Within GGA-PBEsol, CuV2S4 in Fd-3m is found to have a longitudinal velocity of sound of 5.92 km s⁻¹, a v$_{T}$ of 2.88 km s⁻¹ and a Debye temperature (Θ$_{D}$) of 382 K. Within DFT-LDA, monteponite (CdO) is found to have a longitudinal velocity of sound of 5.21 km s⁻¹, a v$_{T}$ of 2.46 km s⁻¹ and a Debye temperature (Θ$_{D}$) of 356 K. When it is measured, the Debye temperature is 255 K (NaCl structure, diffraction, divalent-ion scattering factors, X-ray Debye-Waller factors). Within r2SCAN meta-GGA, α-Zr in P63/mmc is found to have a longitudinal velocity of sound of 4.81 km s⁻¹, a v$_{T}$ of 2.51 km s⁻¹ and a Debye temperature (Θ$_{D}$) of 291 K. In the lab, it shows a longitudinal speed of sound of 4650 m/s, or 4.65 km/s (hexagonal, 298 K), a transverse speed of sound of 2.403 km/s (polycrystal, 298 K, ultrasonic) and a Debye temperature of 275.9 K (polycrystal, from elastic constants, from ultrasonic speeds of sound). Within revPBE+D3, Ni$_{12}$LaB$_{6}$ in Cmc2$_{1}$, no. 36 is found to have a longitudinal velocity of sound of 6.63 km s⁻¹, a v$_{T}$ of 3.63 km s⁻¹ and a Debye temperature (Θ$_{D}$) of 560 K. Within r2SCAN meta-GGA, Ir$_{2}$EuSi$_{2}$ in I4/mmm, no. 139 is found to have a longitudinal velocity of sound of 5.00 km s⁻¹. AuYGe in P6$_{3}$mc, no. 186 was studied in rVV10, where its longitudinal velocity of sound equals 3.97 km s⁻¹, its v$_{T}$ equals 2.13 km s⁻¹ and its Debye temperature (Θ$_{D}$) equals 254 K. As measured, it has a Debye temperature of 289 K (calorimetric, T^3 term of the low-temperature specific heat). GaAs was studied in r2SCAN meta-GGA, where its longitudinal velocity of sound equals 5.08 km s⁻¹, its v$_{T}$ equals 3.01 km s⁻¹ and its Debye temperature (Θ$_{D}$) equals 347 K. Measurements on GaAs (F-43m) find a longitudinal speed of sound of 5.24 km/s, a transverse speed of sound of 3.35 km/s (300 K) and a Debye temperature of 344 K (zincblende, 300 K). rutile SnO2 in P42/mnm was studied in vdW-DF-cx, where its longitudinal velocity of sound equals 6.69 km s⁻¹, its v$_{T}$ equals 3.57 km s⁻¹ and its Debye temperature (Θ$_{D}$) equals 501 K. Experimentally, it has a longitudinal speed of sound of 6.91 km/s (rutile, polycrystal), a transverse speed of sound of 3.4 km/s (cassiterite, mean value for mineral) and a Debye temperature of 570 K. rock salt LiH was studied in r2SCAN meta-GGA, where its longitudinal velocity of sound equals 10.8 km s⁻¹, its v$_{T}$ equals 7.35 km s⁻¹ and its Debye temperature (Θ$_{D}$) equals 1186 K. In experiments on it, the longitudinal speed of sound is 10.05 km/s (polycrystal, 298 K, 7Li isotope, ultrasound), the transverse speed of sound is 7.18 km/s (polycrystal, 298 K, 6Li isotope, ultrasound) and the Debye temperature is 1190 K (calorimetric, 7LiH, low-temperature value). alpha-WC was studied in revPBE, where its longitudinal velocity of sound equals 6.97 km s⁻¹, its v$_{T}$ equals 4.25 km s⁻¹ and its Debye temperature (Θ$_{D}$) equals 633 K. Experiment gives it a longitudinal speed of sound of 7.04 km/s (ceramic, hot-pressed, 2.8 wt% W2C, about 1% porosity), a transverse speed of sound of 4.18 km/s (ultrasonic) and a Debye temperature of 621 K (calorimetric, per gram-atom basis, average or preferred value, low-temperature heat capacity). Within r2SCAN+D3, rock-salt KBr in Fm-3m is found to have a longitudinal velocity of sound of 3.24 km s⁻¹, a v$_{T}$ of 1.80 km s⁻¹ and a Debye temperature (Θ$_{D}$) of 174 K. In the lab, it shows a longitudinal speed of sound of 3.032 km/s (NaCl structure, polycrystal, derived from elastic constants and density, VRH average), a transverse speed of sound of 1.696 km/s (rock salt, single crystal, 300 K, Hill average of single-crystal constants, ultrasonic pulse) and a Debye temperature of 179 K (calorimetric). Within SCAN, Rh is found to have a longitudinal velocity of sound of 6.44 km s⁻¹, a v$_{T}$ of 3.68 km s⁻¹ and a Debye temperature (Θ$_{D}$) of 509 K. In the lab, it shows a longitudinal speed of sound of 6190 m/s, a transverse speed of sound of 3470 m/s and a Debye temperature of 480 K (0 K). Within GGA-PBEsol, CuAl2-type NiZr$_{2}$ is found to have a longitudinal velocity of sound of 4.63 km s⁻¹, a v$_{T}$ of 1.79 km s⁻¹ and a Debye temperature (Θ$_{D}$) of 227 K. Experiment gives it a longitudinal speed of sound of 4.3 km/s (tetragonal CuAl2-type, 300 K, ultrasonic sound velocity), a transverse speed of sound of 1.801 km/s (tetragonal CuAl2-type, 300 K, ultrasonic sound velocity) and a Debye temperature of 198 K (single crystal, from elastic constants, pulse-echo-overlap elastic constants at 4.2 K). zinc-blende ZnS in F-43m was studied in vdW-DF3-opt2, where its longitudinal velocity of sound equals 5.37 km s⁻¹, its v$_{T}$ equals 2.85 km s⁻¹ and its Debye temperature (Θ$_{D}$) equals 346 K. In experiments on it, the longitudinal speed of sound is 5.36 km/s (sphalerite), the transverse speed of sound is 2.776 km/s (295 K, Voigt-Reuss-Hill average of measured elastic constants) and the Debye temperature is 315 K (zincblende). Fe2As in P4/nmm was studied in r2SCAN+rVV10, where its longitudinal velocity of sound equals 4.54 km s⁻¹, its v$_{T}$ equals 2.08 km s⁻¹ and its Debye temperature (Θ$_{D}$) equals 287 K. Experimentally, it has a Debye temperature of 296 K (polycrystal, calorimetric, low-temperature specific heat). Within vdW-DF2, 1T-CrTe$_{2}$ in P$\bar{3}$m1, no. 164 is found to have a longitudinal velocity of sound of 2.74 km s⁻¹, a v$_{T}$ of 1.39 km s⁻¹ and a Debye temperature (Θ$_{D}$) of 142 K. Within vdW-DF3-opt2, pyrite FeS2 in Pa-3 is found to have a longitudinal velocity of sound of 8.34 km s⁻¹, a v$_{T}$ of 5.27 km s⁻¹ and a Debye temperature (Θ$_{D}$) of 730 K. In experiments on it, the longitudinal speed of sound is 8.4 km/s (pyrite), the transverse speed of sound is 5.45 km/s (pyrite) and the Debye temperature is 630 K (cubic, calorimetric). monoclinic WZnO$_{4}$ was studied in optB88-vdW, where its longitudinal velocity of sound equals 5.30 km s⁻¹, its v$_{T}$ equals 2.59 km s⁻¹ and its Debye temperature (Θ$_{D}$) equals 383 K. Within SCAN, alunite (KAl$_{3}$S$_{2}$O$_{14}$H$_{6}$) is found to have a longitudinal velocity of sound of 7.02 km s⁻¹, a v$_{T}$ of 4.34 km s⁻¹ and a Debye temperature (Θ$_{D}$) of 667 K. Within SCAN, Cu is found to have a longitudinal velocity of sound of 5.05 km s⁻¹, a v$_{T}$ of 2.52 km s⁻¹ and a Debye temperature (Θ$_{D}$) of 368 K. Experiment gives it a longitudinal speed of sound of 5010 m/s, or 5.01 km/s (298 K, rolled), a transverse speed of sound of 2.26 km/s (293 K, isotropic solid) and a Debye temperature of 343 K (compiled low-temperature limit). auricupride (AuCu$_{3}$) was studied in MS2, where its longitudinal velocity of sound equals 4.43 km s⁻¹, its v$_{T}$ equals 2.15 km s⁻¹ and its Debye temperature (Θ$_{D}$) equals 304 K. In the lab, AuCu3 (Pm-3m) shows a Debye temperature of 284 K. Within vdW-DF2, β-pyrochlore Os$_{2}$CsO$_{6}$ is found to have a longitudinal velocity of sound of 5.59 km s⁻¹, a v$_{T}$ of 3.25 km s⁻¹ and a Debye temperature (Θ$_{D}$) of 429 K. Experiment gives Os2CsO6 (Fd-3m) a Debye temperature of 232 K (β-pyrochlore). Within vdW-DF-cx, PtTe in R$\bar{3}$m, no. 166 is found to have a longitudinal velocity of sound of 3.08 km s⁻¹, a v$_{T}$ of 1.57 km s⁻¹ and a Debye temperature (Θ$_{D}$) of 180 K. B6P in R-3m was studied in rVV10, where its longitudinal velocity of sound equals 13.3 km s⁻¹, its v$_{T}$ equals 8.65 km s⁻¹ and its Debye temperature (Θ$_{D}$) equals 1367 K. In the lab, it shows a Debye temperature of 1160 K (boron carbide type, from elastic constants, sound velocities). Within revPBE+D3, Sn$_{2}$LiAs$_{2}$ in R$\bar{3}$m, no. 166 is found to have a longitudinal velocity of sound of 3.80 km s⁻¹, a v$_{T}$ of 2.21 km s⁻¹ and a Debye temperature (Θ$_{D}$) of 260 K. Within SCAN, MgCaSi in Pnma, no. 62 is found to have a longitudinal velocity of sound of 7.11 km s⁻¹, a v$_{T}$ of 4.46 km s⁻¹ and a Debye temperature (Θ$_{D}$) of 516 K. β-FeSe in P4/nmm, no. 129 was studied in GGA-PBEsol, where its longitudinal velocity of sound equals 3.12 km s⁻¹, its v$_{T}$ equals 1.86 km s⁻¹ and its Debye temperature (Θ$_{D}$) equals 196 K. When FeSe (P4/nmm) is measured, the Debye temperature is 223 K (in the orthorhombic phase below about 90 K, from the low-temperature heat capacity, on a single crystal). AlV$_{2}$C MAX phase was studied in BLYP, where its longitudinal velocity of sound equals 8.11 km s⁻¹, its v$_{T}$ equals 4.98 km s⁻¹ and its Debye temperature (Θ$_{D}$) equals 706 K. Measurements on it find a longitudinal speed of sound of 7.989 km/s (polycrystal, ultrasonic speeds of sound), a transverse speed of sound of 4.913 km/s (polycrystal, ultrasonic speeds of sound) and a Debye temperature of 681 K (211 MAX phase, calorimetric). Within rev-vdW-DF2, TaPbSe$_{2}$ in P$\bar{6}$m2, no. 187 is found to have a longitudinal velocity of sound of 3.17 km s⁻¹, a v$_{T}$ of 1.53 km s⁻¹ and a Debye temperature (Θ$_{D}$) of 155 K. When TaPbSe2 (P-6m2) is measured, the Debye temperature is 161 K (from the low-temperature heat capacity, on a single crystal). Within MS2, chalcopyrite InCuTe$_{2}$ is found to have a longitudinal velocity of sound of 3.61 km s⁻¹, a v$_{T}$ of 1.87 km s⁻¹ and a Debye temperature (Θ$_{D}$) of 200 K. Measurements on it find a longitudinal speed of sound of 3.516 km/s (polycrystal, 295 K, ultrasonic pulse-echo), a transverse speed of sound of 1.85 km/s (at room temperature, by ultrasonic pulse-echo, on a polycrystal) and a Debye temperature of 195 K (chalcopyrite, calorimetric, 0 K value, low-temperature specific heat). NiLaC$_{2}$ in Amm2, no. 38 was studied in DFT-LDA, where its longitudinal velocity of sound equals 6.30 km s⁻¹, its v$_{T}$ equals 3.56 km s⁻¹ and its Debye temperature (Θ$_{D}$) equals 495 K. In the lab, NiLaC2 (Amm2) shows a Debye temperature of 445 K (orthorhombic Amm2, calorimetric, low-temperature specific heat). rhombohedral Bi2Se3 in R-3m was studied in r2SCAN+D4, where its longitudinal velocity of sound equals 2.74 km s⁻¹, its v$_{T}$ equals 1.59 km s⁻¹ and its Debye temperature (Θ$_{D}$) equals 163 K. In the lab, Bi2Se3 (R-3m) shows a Debye temperature of 182 K.